Simulation summary

- Mg₃FeTe₄ (space group P4̄m2), +1.2% isotropic strain within the (110) plane: LDA magnetization M 0.00 Bohr magnetons per atom
- LiRhZn₂ (space group Fm3̄m): GGA-PBEsol single-crystal elastic constant C44 83.93 GPa, Poisson's ratio (Voigt–Reuss–Hill average) 0.348
- ZrNb₂MoN₄ (space group P2/m), uniaxial [010] strain of -0.8%: GGA-PBEsol unit-cell edge length a 5.074 angstrom, lattice constant b 2.906 angstrom, c lattice constant 5.804 angstrom, ρ 8.324 g/cm3, avg. NN distance rNN 2.196 angstrom, shortest bond length from N to its first coordination sphere 2.166 angstrom
- hexagonal close-packed palladium, +1% isotropic strain within the (101̄0) plane: GGA-PBEsol min. optical phonon freq. at Γ (imag. as negative) 61.29 cm^-1
- Mg₄SnZnO₆ (space group P2/m): GGA-PBEsol heat of formation -2.15 eV/atom
- GeSi₂O₆ (space group C2), +1% isotropic strain within the (100) plane: GGA-PBE unit-cell edge length a 8.758 angstrom, lattice constant b 5.050 angstrom, c lattice constant 5.642 angstrom, ρ 2.992 g/cm3, shortest bond length from O to its first coordination sphere 1.639 angstrom, εzz (z normal to the (100) plane) -0.507 %
- TaMoS₂Te₂ (space group P6̄m2): rev-vdW-DF2 calculated bandgap 0.00 eV
- AgSbS2 (space group R-3m): PBE+D3(BJ) heat of formation -0.26 eV/atom [measured: AgSbS2 (phase not stated): formation enthalpy = -0.267 eV/atom (298 K, EMF)]
- WSiC2 (space group P3m1), +2.4% biaxial strain in the (10-10) plane: GGA-PBE V/N 12.1 Å³/atom
- RuMoN₂ (space group R3̄m): r²SCAN V/N 9.9 Å³/atom
- Mn₃Ni (space group Pm3̄m): GGA-PBE (remark: doubtful) density of states within about 0.2 eV of the Fermi energy 1.333 states/eV per atom, average Fermi velocity 2.738 10⁵ m/s
- boron arsenide (space group P6₃/mmc), +1% isotropic strain within the (0001) plane: rev-vdW-DF2 total energy per atom referenced to zero strain 4.768 meV/atom, average in-plane normal stress (+ tensile, − compressive) 4.132 GPa
- Ba₃ZrTi₂O₉ (space group P4mm), external pressure of 15 GPa: GGA-PBEsol electron effective mass m* 0.59 mₑ
- half-Heusler NbFeBi (space group F4̄3m): GGA-PBEsol electron effective mass m* 0.33 mₑ
- Cd₃Zn₃S₅Se (space group Cm), +1% isotropic strain within the (001) plane: GGA-PBEsol unit-cell edge length a 19.88 angstrom, lattice constant b 4.009 angstrom, c lattice constant 6.844 angstrom, ρ 4.738 g/cm3, avg. NN distance rNN 2.389 angstrom, shortest bond length from Se to its first coordination sphere 2.453 angstrom
- hafnia (space group P3₁21), under +1.5% shear between [112̄0] and [11̄00]: GGA-PBEsol avg. NN distance rNN 1.935 angstrom, shortest bond length from O to its first coordination sphere 1.934 angstrom, distance from oxygen to the furthest atom in its first coordination sphere 1.938 angstrom
- 3C-silicon carbide: GGA-PBE calculated direct band gap 4.527 eV [measured: smallest direct gap = 6.0 eV (cubic, 300 K)]
- BiScO3 (space group Pm-3m), at 5 GPa: GGA-PBE calculated bandgap 0.92 eV
- Sr₂CaGa₃Sn₃H₃ (space group R3): GGA-PBEsol (remark: doubtful) one-third of the trace of the high-frequency dielectric tensor 17.64, orientationally averaged refractive index in the long-wavelength limit 4.200
- ordered Zr₀.₅Ti₀.₅O₂ (space group Cm): GGA-PBEsol unit-cell edge length a 12.79 angstrom, lattice constant b 3.865 angstrom, c lattice constant 6.773 angstrom, ρ 4.212 g/cm3, avg. NN distance rNN 1.913 angstrom, conventional unit-cell parameter β 107.0 ° [measured: Zr0.5Ti0.5O2 (orthorhombic, Pbcn): density = 5.15 g/cm³ (theoretical density from unit cell)]
- 2H-gallium(III) phosphide, uniaxial [0001] strain of -2.4%: GGA-PBEsol (remark: without LO-TO splitting) highest-frequency Γ mode without LO–TO splitting 383 cm^-1 [measured: unstrained GaP (F-43m): highest zone-centre phonon = 364.8 cm⁻¹ (far-infrared ellipsometry)]
- rock-salt RbBr (space group Fm-3m), +3% biaxial strain in the (110) plane, other dimensions held: GGA-PBE directional harmonic mean hole mass ⟨1/mh*⟩⁻¹ 1.772 mₑ, total energy per atom referenced to zero strain 5.875 meV/atom, average in-plane normal stress (+ tensile, − compressive) 0.711 GPa
- glaserite K₃NaS₂O₈, +1.2% isotropic strain within the (101̄0) plane: PET-OMAD-S (machine-learned potential) V/N 14.8 Å³/atom [measured: unstrained K3NaS2O8 (P-3m1): volume = 14.59 Å³/atom (diffraction)]
- In2AlSb3 (space group Imm2): GGA-PBEsol (remark: without LO-TO splitting) highest-frequency Γ mode without LO–TO splitting 300 cm^-1
- SrAg₂ (space group Imma), +3% isotropic strain within the (001) plane: GGA-PBE density of states within about 0.2 eV of the Fermi energy 0.395 states/eV per atom, average in-plane normal stress (+ tensile, − compressive) 1.464 GPa
- BaGeZr₂O₆ (space group Pmm2): GGA-PBEsol electron effective mass m* 1.10 mₑ
- CrW₂CN₂ (space group Amm2): GGA-PBEsol V/N 9.5 Å³/atom
- Ta₃SbO₁₀ (space group Pmm2): GGA-PBE electron effective mass m* 0.61 mₑ
- Magnéli phase V₅O₉, +1.6% isotropic strain within the (001) plane: GGA-PBEsol unit-cell edge length a 5.525 angstrom, lattice constant b 7.088 angstrom, c lattice constant 8.220 angstrom, ρ 4.737 g/cm3, avg. NN distance rNN 1.879 angstrom, shortest bond length from V to its first coordination sphere 1.802 angstrom [measured: V5O9 (P-1): a = 5.467, b = 7.007 Å (X-ray diffraction, on the paper's own axes)]
- La2ScAlO6 (space group P4/mmm): MACE-MPA-0 (machine-learned potential) (remark: without LO-TO splitting) highest-frequency Γ mode without LO–TO splitting 711 cm^-1
- ordered Ta₀.₈Nb₀.₂C (space group R3̄m): GGA-PBE V/N 11.2 Å³/atom
- MgCu2-type ZrZn₂: GGA-PBEsol density of states within about 0.2 eV of the Fermi energy 1.240 states/eV per atom, GH 58.97 GPa, Young's modulus (Voigt–Reuss–Hill average) 151.6 GPa, single-crystal elastic constant C11 195.6 GPa, single-crystal elastic constant C12 78.94 GPa, single-crystal elastic constant C44 59.42 GPa